Simulation summary

According to DFT (PBEsol), ordered Cs0.5K0.5PbAs in #156 has a hole effective mass mh* harmonically averaged over directions of 0.388 m₀, a Hill-averaged shear modulus GH of 12.77 GPa, a Young's modulus (Voigt–Reuss–Hill average) of 32.30 GPa, a C11 of 43.29 GPa and a C12 of 16.88 GPa.
According to DFT (PBEsol), GaIn4N2As3 in #8 has a cell volume per atom of 21.0 Å^3/atom.
At the HSE06+BSE level, Y2C3N6 in #12 (under biaxial strain of +2.4% in the (001) plane) shows a binding energy Eb of the lowest-energy direct exciton of 0.828 eV, an excitation energy of the lowest-lying bright excitonic state of 3.002 eV and a n_BSE(589 nm) of 2.186.
According to DFT (PBEsol), Ta2Ge in #140 has a ΔHf of -0.34 eV per atom.
At the hybrid DFT (HSE06) level, Ba4NiAu in C2/m (remark: without LO-TO splitting) shows a highest Γ-point phonon frequency of 105 cm⁻¹.
According to DFT (PBEsol), Cu2RhTa in #59 has an average DOS within approximately ±0.2 eV of the Fermi level of 0.492 states/eV per atom.
According to rev-vdW-DF2+SOC, chromium thiochloride in #156 (under 4 GPa pressure) has a largest atomic spin magnetic moment of 2.882 μB and a magnitude of the largest atomic orbital magnetic moment of 0.016 μB.
According to OFR2, CuInSn2O6 in R3 (-1% uniaxial strain along [11-20]) (remark: doubtful: the average over energy may be far from the value at the Fermi level itself, and can even change the other way) has an average DOS within approximately ±0.2 eV of the Fermi level of 0.701 states/eV per atom.
At the DFT (PBEsol) level, Cu3SbS4 in #215 (under biaxial strain of -1% in the (110) plane) shows a computed bandgap of 0.00 eV. Experiment gives unstrained Cu3SbS4 (tetragonal famatinite, I-42m) a band gap of 0.9 eV (ceramic, 300 K, diffuse reflectance).
According to DFT (PBEsol), YLuTa2N4O2 in Fmm2 (on the lattice of LaLuTa2N4O2) has a strong-absorption onset (α = 10 μm⁻¹) of 1.700 eV, a reflectivity R(λ = 589 nm) of 34.04 %, a refractive index at 589 nm of 3.621, an optical constant k at λ = 589 nm of 0.778, a refractive index at 193 nm of 2.052 and an optical constant k at λ = 193 nm of 1.535.
According to DFT (r2SCAN), Al4CoCdO8 in #216 has a cell volume per atom of 10.0 Å^3/atom.
According to DFT (r2SCAN), ordered AlZrTe0.5Se0.5 in #99 (+2% biaxial strain parallel to (110), zero out-of-plane strain) has an average DOS within approximately ±0.2 eV of the Fermi level of 0.658 states/eV per atom, an E_strain of 9.909 meV atom⁻¹ and an avg. in-plane stress (+ = tension) of 3.344 GPa.
At the PET-OMat-S (machine-learned potential) level, LiGe2P3 in #9 shows a cell volume per atom of 20.8 Å^3/atom.
According to Stillinger-Weber (force field), ordered Hg0.6Zn0.4S in #160 (under biaxial strain of -1% in the (11-20) plane) has a cell volume per atom of 22.6 Å^3/atom.
At the r2SCAN+D3(BJ) level, ordered Sb2AsTe0.5S1.5 in #8 (under uniaxial strain of -0.8% in the [010] direction) shows a cell volume per atom of 26.0 Å^3/atom.
According to DFT (r2SCAN), Co2MnTi in #123 (remark: doubtful) has a net magnetization of 1.24 Bohr magnetons per atom.